Computed values

At the DFT-HSE06 level, Hf2Ni2Zn3 (space group C2/m, no. 12) (remark: doubtful: it includes the strain energy of another functional's geometry) shows a formation energy of -0.36 eV/atom.
According to DFT-r2SCAN, Mn substituting for Al in β1-Cu3Al (space group Fm-3m) (1 in 8) (remark: doubtful) has a substitution energy of 0.79 eV.
At the DFT-HSE06 level, Ni incorporated on the Pd sublattice (next to 3 Ag, 6 Pd and 5 Sc) in Sc3Pd4Ag (space group R-3m, no. 166) (1 in 16) shows a density of states within about 0.4 eV of the Fermi level of 0.466 states/eV per atom.
According to OFR2, Ga incorporated on the Al sublattice (site 2 of 2) in La9Al3N2 (space group P-3m1, no. 164) (1 in 6) (remark: doubtful: it includes the strain energy of another functional's geometry) has a substitution energy of -0.28 eV.
According to TASK, a nanosheet of ordered Sn0.5Ge0.5Te (space group R3m, no. 160) (1 layer) (remark: doubtful) has an electron affinity of 3.79 eV.
According to optB88-vdW, Mo incorporated on the Fe sublattice in FeIr3 (space group Pm-3m, no. 221) (11.1% Mo) has a density of states within about 0.4 eV of the Fermi level of 1.118 states/eV per atom, a spin polarisation near the Fermi level of 13.93 %, a net spin moment of the cell of 24.1 μB and a largest spin moment on one atom of 2.634 μB.
According to PBEsol+SOC, a (110)-oriented MnRuIrGe surface (space group F-43m, no. 216) (4.2 Å film) has a density of states within about 0.2 eV of the Fermi level of 1.141 states/eV per atom, a largest spin moment on one atom of 3.592 μB and a largest orbital moment on one atom, in size of 0.102 μB.
According to r2SCAN+D3(BJ), S incorporated on the I sublattice in AuI (space group Cmme, no. 67) (1 in 16) has a lattice constant a of 5.803 Å, a lattice constant b of 6.196 Å, a lattice constant c of 7.147 Å, a mean distance from the doped site to its 2 nearest neighbours of 2.282 Å and a change in volume per atom of -1.434 %.
At the DFT-HSE06 level, a (11-20)-oriented ordered Mg0.25Cd0.25Hg0.5Te surface (space group R3m, no. 160) (11.5 Å film) shows an ionization energy of 5.58 eV.
At the revTPSS level, SrYSb (space group I4/mmm) shows a density of states within about 0.4 eV of the Fermi level of 1.030 states/eV per atom.
According to r2SCAN+SOC, a (100)-oriented CaRuGa2 surface (space group Pnma, no. 62) (7.3 Å film) has a surface energy of 1.32 J/m2.
In experiments on AgGaSe2 (I-42d), the volume is 24.42 Å³/atom (diffraction). At the AM05 level, AgGaSe2 (space group P-4m2) shows a volume of 25.3 Å³/atom.
At the PET-OMAD-S (machine-learned potential) level, ordered Mg3Pd4Sb0.5As0.5 (space group P2/m, no. 10) shows a formation energy of -0.65 eV/atom.
At the DFT-r2SCAN level, a (110)-oriented FePt2Zn surface (space group P4/mmm, no. 123) (7.8 Å film) shows a density of states within about 0.2 eV of the Fermi level of 0.506 states/eV per atom and a largest spin moment on one atom of 3.427 μB.
At the DFT (LDA) level, Sr2MgBiP (space group Cmc2_1, no. 36) shows a hole mass (harmonic mean over directions) of 0.183 m_e.
At the SevenNet-0 (machine-learned potential) level, a neutral S vacancy (site 2 of 3) in Y6BS5 (space group C2/m) (36-atom cell, from the pure elements) shows a formation energy of 4.64 eV.